Computed values

We ran PBEsol on Cu<sub>2</sub>InAlTe<sub>4</sub> (I-4, tetragonal) and found that its bulk modulus is 54 GPa. When Mg<sub>2</sub>BeHg<sub>3</sub>Se<sub>3</sub>Te<sub>3</sub> (Cm, monoclinic) is calculated with r2SCAN, the lowest optical phonon at the zone centre (negative if imaginary) is 26.49 cm⁻¹. We ran HSE06 on Ge<sub>2</sub>Sn<sub>2</sub>S<sub>3</sub>Te (Amm2, orthorhombic) and found that its calculated smallest direct gap is 1.202 eV. We ran MACE-MPA-0 (machine-learned potential) on LiMg3Ge8 (R-3m) and found that its bulk modulus is 51 GPa. We ran PBEsol on Sr<sub>2</sub>AuAs (Fm-3m, cubic) and found that its calculated smallest direct gap is 0.749 eV. When Pd<sub>2</sub>AuIn<sub>4</sub> (C2/m, monoclinic) ([010]–[001] shear strain: +3%) is calculated with PBEsol (remark: doubtful: the k-mesh, or the interpolation on it, may be too coarse), the lowest optical phonon at the zone centre (negative if imaginary) is 63.80 cm⁻¹. When BiCuO2 (P63/mmc) is calculated with MS2 (remark: doubtful: it includes the strain energy of another functional's geometry), the formation energy is -0.74 eV per atom. We ran PBEsol on YbPdAu4 (F-43m) and found that its shear modulus (Hill average) is 47.64 GPa, its Young's modulus (Hill average) is 128.0 GPa, its elastic constant C11 is 183.6 GPa, its elastic constant C12 is 112.6 GPa, its elastic constant C44 is 57.99 GPa and its Poisson's ratio (Hill average) is 0.343. We ran PBEsol on SrPdTe (P-6m2, hexagonal) (remark: without LO-TO splitting) and found that its highest zone-center phonon frequency is 169 cm⁻¹. We ran r2SCAN+rVV10 on GeFBr (C2/m, monoclinic) and found that its density is 3.942 g/cm³, its mean distance to the nearest neighbour is 2.116 Å, its lattice constant a is 10.61 Å, its lattice constant b is 3.818 Å, its lattice constant c is 7.372 Å and its β of the conventional cell is 104.6 °. We ran PET-OMAD-S (machine-learned potential) on MgAg<sub>2</sub>SnS<sub>4</sub> (I-4, tetragonal) and found that its bulk modulus is 57 GPa. When La<sub>2</sub>Br<sub>4</sub>ICl (Amm2, orthorhombic) is calculated with r2SCAN (remark: without LO-TO splitting), the highest zone-center phonon frequency is 214 cm⁻¹. When Ca2Pd3Al (R-3m) is calculated with MACE-MPA-0 (machine-learned potential), the bulk modulus is 80 GPa. When WMoRu<sub>5</sub>Ag (Amm2, orthorhombic) is calculated with PBEsol+DMFT, the largest lasting moment of a d shell in the paramagnet is 0.116 μB, the largest instantaneous moment of a d shell is 1.786 μB and the mass enhancement of the quasiparticles is 1.169. We ran PBEsol on Fe<sub>2</sub>Ni (C2/m, monoclinic) and found that its volume is 11.1 Å³ per atom. When GaSeI (P2<sub>1</sub>/m, monoclinic) is calculated with rVV10, the bulk modulus is 18 GPa. When PbSnS<sub>2</sub> (R-3m, rhombohedral) is calculated with r2SCAN (remark: without LO-TO splitting), the highest zone-center phonon frequency is 229 cm⁻¹. We ran r2SCAN on Ba<sub>3</sub>Sc<sub>4</sub>O<sub>9</sub> (R-3, rhombohedral) and found that its hole mass (harmonic mean over directions) is 1.395 m_e. We ran HSE06 on Sn<sub>2</sub>SeS (C2/m, monoclinic) and found that its volume is 25.9 Å³ per atom. When GaB3N3P (R3m) is calculated with GFN1-xTB (tight binding), the mean electron effective mass is 1.07 electron masses. We ran mBJ on Cs<sub>2</sub>ZnO<sub>2</sub> (I4/mmm, tetragonal) (remark: doubtful) and found that its hole mass (harmonic mean over directions) is 2.304 m_e. When Au<sub>5</sub>InF<sub>8</sub> (I-4m2, tetragonal) is calculated with r2SCAN, the formation energy is -1.22 eV per atom. We ran HSE06+D3(BJ) on In<sub>2</sub>Sb<sub>2</sub>S<sub>3</sub>Se<sub>3</sub> (R3m, rhombohedral) and found that its mean electron effective mass is 0.24 electron masses. We ran LDA on NaHSe (I4mm, tetragonal) and found that its mean electron effective mass is 0.25 electron masses. As measured, unstrained Cu2O (Pn-3m) has a volume of 12.97 Å³/atom (diffraction). When Cu<sub>2</sub>O (Pn-3m, cubic) (ε<sub>biax</sub> = +3% in the (111) plane) is calculated with PBEsol, the volume is 12.7 Å³ per atom. We ran r2SCAN on AuAlSe<sub>2</sub> (C2/c, monoclinic) and found that its volume is 22.2 Å³ per atom. When Y<sub>4</sub>O (Pm-3m, cubic) is calculated with PBEsol, the bulk modulus is 66 GPa. We ran PBEsol on Ca3Sc2Os (P4/mmm) and found that its density of states within about 0.2 eV of the Fermi level is 0.842 states/eV per atom, its shear modulus (Hill average) is 22.48 GPa, its Young's modulus (Hill average) is 57.44 GPa, its elastic constant C11 is 114.0 GPa, its elastic constant C12 is 7.06 GPa and its elastic constant C13 is 23.17 GPa. When Na<sub>3</sub>LiH<sub>4</sub>Se<sub>4</sub> (P1, triclinic) is calculated with PBEsol+D3 (remark: doubtful: it includes the strain energy of another functional's geometry), the energy of mixing from LiHSe and NaHSe in the Cc structure is 3.020 meV/atom. When Bi<sub>2</sub>VSbO<sub>8</sub> (I-4, tetragonal) (at 5 GPa) is calculated with r2SCAN, the change in volume is -3.415 %. We ran r2SCAN+D4 on Ba<sub>3</sub>Bi<sub>2</sub> (R-3, rhombohedral) (remark: doubtful: it includes the strain energy of another functional's geometry) and found that its formation energy is -1.18 eV per atom. We ran r2SCAN+D3(BJ)-ATM on Na<sub>2</sub>Li<sub>2</sub>TiO<sub>4</sub> (C2/m, monoclinic) (at the lattice parameters of Na<sub>2</sub>Li<sub>2</sub>HfO<sub>4</sub>) and found that its mean electronic relative permittivity is 3.423 and its long-wavelength refractive index (mean over directions) is 1.850.